GGA-PBEsol gives LaNi2 [Fd-3m] (on the lattice of HfNi2) a net magnetization of 0.0 Bohr magnetons per atom. PBE+U predicts that CuMnP$_2$O$_7$ [P2$_1$] has a net magnetization of 0.4 Bohr magnetons per atom. r²SCAN predicts that Na$_2$Mn$_2$PAs [P4mm] (antiferromagnetic order between adjacent (100) planes) has a net magnetization of 0.0 Bohr magnetons per atom. LDA predicts that Li2CoMn3O8 [R-3m] has a net magnetization of 0.6 Bohr magnetons per atom. revTPSS predicts that CaMnSO$_2$ [P4/mmm] has a net magnetization of 0.0 Bohr magnetons per atom. GGA-PBE gives HfCoNiSi$_2$ [C2] a net magnetization of 0.0 Bohr magnetons per atom. revTPSS predicts that NbVO$_4$ [Cmmm] has a net magnetization of 0.3 Bohr magnetons per atom. r²SCAN predicts that Fe$_3$CoZr$_2$O$_8$ [C2/c] has a net magnetization of 0.1 Bohr magnetons per atom. TPSS gives a sheet of MnBi2Te4 a net magnetization of 0.7 Bohr magnetons per atom. optB86b-vdW gives Na$_2$MnO$_3$ [C2/m] (remark: not the ground state) a net magnetization of 0.5 Bohr magnetons per atom. r²SCAN predicts that a two-dimensional (2D) nanosheet of V$_3$Se$_4$S$_2$ has a net magnetization of 0.3 Bohr magnetons per atom. GGA-PBEsol gives B2 NiMn (same cell size and shape as NiTi) a net magnetization of 2.2 Bohr magnetons per atom. GGA-PBE gives WReS4 [P-6m2] a net magnetization of 0.0 Bohr magnetons per atom. GGA-PBE gives Fe$_2$PtPd$_9$ [P4/mmm] a net magnetization of 0.8 Bohr magnetons per atom. GGA-PBEsol predicts that manganese nickel nitride [Pm$\bar{3}$m] (ε_[001] = -1.5%, uniaxial) (remark: doubtful) has a net magnetization of 1.4 Bohr magnetons per atom. As measured, unstrained EuMg2Bi2 (trigonal CaAl2Si2-type, P-3m1) has a saturation moment per atom of 1.36 μB (single crystal, 2 K, SQUID magnetometry). LDA gives EuMg$_2$Bi$_2$ [P$\bar{3}$m1] (+2.4% (0001) biaxial strain, out-of-plane dimension fixed) a net magnetization of 1.4 Bohr magnetons per atom. HSEsol predicts that EuSrO2 [P2/m] has a net magnetization of 1.8 Bohr magnetons per atom. rSCAN gives Ti2Mo2CN3 [P3m1] (remark: doubtful) a net magnetization of 0.2 Bohr magnetons per atom. GGA-PBE gives BaCuCoAs$_2$ [I$\bar{4}$m2] (biaxially strained by -2% in the (001) plane) a net magnetization of 0.2 Bohr magnetons per atom. SCAN predicts that TiCoCu$_2$ [Pmmm] (remark: doubtful) has a net magnetization of 0.1 Bohr magnetons per atom. GGA-PBE gives PdFe$_2$ [C2/c] a net magnetization of 1.9 Bohr magnetons per atom. optB86b-vdW predicts that Fe3Co4Pd5 [Pmmm] has a net magnetization of 1.5 Bohr magnetons per atom. GGA-PBEsol predicts that VPtTe$_4$ [P2/m] has a net magnetization of 0.3 Bohr magnetons per atom. GGA-PBE gives VMnNiSi [F-43m] (at 16 GPa) a net magnetization of 0.4 Bohr magnetons per atom.